Formula & Space group & System & Theory & Enthalpy of formation [eV/atom] & measured \\
\hline
BiAlF$_{6}$ & No. 148 & - & r2SCAN meta-GGA & -3.19 & - \\
RbBF4 & P-43m & - & GGA-PBE & -2.98 & RbBF4 (Pnma): formation enthalpy = -1880 kJ/mol (298.15 K, National Bureau of Standards critical evaluation of thermochemical measurements) \\
NaSb$_{3}$F$_{10}$ & No. 173 & - & r2SCAN meta-GGA & -2.59 & - \\
KCu$_{2}$Sb$_{2}$ & No. 139 & - & r2SCAN+rVV10 & -0.18 & - \\
(P4NHS4)(NH3) & P1 & - & r2SCAN+D4 & -0.23 & - \\
kesterite CZGS & No. 82 & - & r2SCAN meta-GGA & -0.57 & - \\
TlBO$_{2}$ (thallium metaborate) & No. 4 & - & r2SCAN+rVV10 & -1.93 & - \\
RuPdP & No. 216 & - & r2SCAN meta-GGA & -0.52 & - \\
RbF$_{3}$ & No. 166 & - & r2SCAN+rVV10 & -1.62 & - \\
Li2CrCl4 & Cmmm & - & GGA-PBE & -1.46 & - \\
Lu3Co9In2 & Cmmm & - & r2SCAN meta-GGA & -0.21 & - \\
α-selenium monobromide & - & - & r2SCAN+D4 & -0.10 & - \\
La$_{2}$TeF$_{4}$ & No. 166 & - & r2SCAN+rVV10 & -3.95 & - \\
YZnInS$_{4}$ & No. 74 & - & r2SCAN+rVV10 & -1.30 & - \\
Rh2NiSn & Fm-3m & - & GGA-PBE & -0.23 & - \\
Cr$_{2}$GeO$_{6}$ & No. 4 & - & r2SCAN+U+rVV10 & -2.02 & - \\
Ti$_{2}$Ta$_{2}$VC$_{5}$ & No. 139 & - & r2SCAN meta-GGA & -0.79 & - \\
GdTcO4I2 & I-4m2 & - & r2SCAN+rVV10 & -1.82 & - \\
Sr3MoO6 & R-3 & - & r2SCAN meta-GGA & -2.85 & - \\
Cs$_{2}$SnGeI$_{6}$ & No. 87 & - & r2SCAN+rVV10 & -0.98 & - \\
Na4CdS3 & Imm2 & - & HSE06 hybrid DFT & -1.07 & - \\
CoFeF$_{6}$ & No. 14 & - & r2SCAN+U & -2.38 & - \\
Ac2NiH6 & P21/m & - & r2SCAN meta-GGA & -0.58 & - \\
Gd2UHfN4 & R3m & - & r2SCAN meta-GGA & -1.76 & - \\
Rb2Se & P42/mnm & - & GGA-PBE & -0.98 & - \\
LiFeN & No. 31 & - & r2SCAN meta-GGA & -0.42 & - \\
B2 barium sulphide & - & - & r2SCAN+rVV10 & -2.29 & BaS (Fm-3m): formation enthalpy = -111.2 kcal/mol, or -2.411 eV/atom (291 K) \\
Tl4HfS4 & I41/a & - & GGA-PBE & -0.76 & - \\
CrB-type ScGa & - & - & GGA-PBE & -0.60 & - \\
Ho2O3 & C2/m & - & GGA-PBE & -3.55 & Ho2O3 (Ia-3): formation enthalpy = -3.899 eV/atom (powder, 298 K, combustion calorimetry) \\
Sc2Si3 & Pmma & no spin & r2SCAN meta-GGA & -0.62 & - \\
Ba3MnTc2O9 & R-3m & - & PBE+U & -2.41 & - \\